Calculated properties

| Crystal | Space group | System | expt. | Theory | Mean atomic volume [Å3/atom] |
|---|---|---|---|---|---|
| ordered RuGe₀.₅Si₀.₅ | Pmn2₁, #31 | -0.5% biaxial strain in the (001) plane | - | MACE-MPA-0 (machine-learned potential) | 14.3 |
| GeHfO₈Si₂ | P2/m, #10 | - | - | PBE | 9.6 |
| cubic SrTiO3 | Pm-3m | +0.75% uniaxial strain along [111] | unstrained SrTiO3 (Pm-3m): volume 11.85 Å³/atom (diffraction) | MACE-MPA-0 (machine-learned potential) | 12.3 |
| ordered Ge₀.₂₅Si₀.₇₅ | P3m1, #156 | - | - | PBE | 21.3 |
| In3As2Sb | I-4m2 | - | - | PBE+D3 | 31.3 |
| Ag2H2OS | Pm | - | - | PBEsol | 13.8 |
| Fe₈Ge₇Ni₈Ta₆ | Fm3̄m, #225 | - | - | PBE | 12.9 |
| ordered Sn₀.₅Si₀.₅O₂ | R3̄m, #166 | at 2 GPa | - | PBEsol | 22.0 |
| ordered Si₀.₁Ge₀.₉ | R3m, #160 | - | - | WC | 23.1 |
| MoReS4 | P-6m2 | at 6 GPa | - | rev-vdW-DF2 | 16.1 |
| Mn₂Sb | P4/nmm, #129 | spins ferromagnetic | Mn2Sb (P4/nmm): volume 18.17 Å³/atom (diffraction) | PBEsol | 15.5 |
| CuInTe₂ | R3m, #160 | - | CuInTe2 (I-42d): volume 29.33 Å³/atom (diffraction) | PBE | 32.0 |
| AlMo₆Pt | Pm3̄, #200 | +2% uniaxial strain along [001] | - | SevenNet-0 (machine-learned potential) | 15.8 |
| Al₂Co | I4/mmm, #139 | - | - | LDA | 12.2 |
| AlGaInP₃ | P3m1, #156 | -1% biaxial strain in the (0001) plane | - | PBE | 22.4 |
| CrNbO₄ | I4̄m2, #119 | +3% biaxial strain in the (001) plane | - | PBEsol | 12.2 |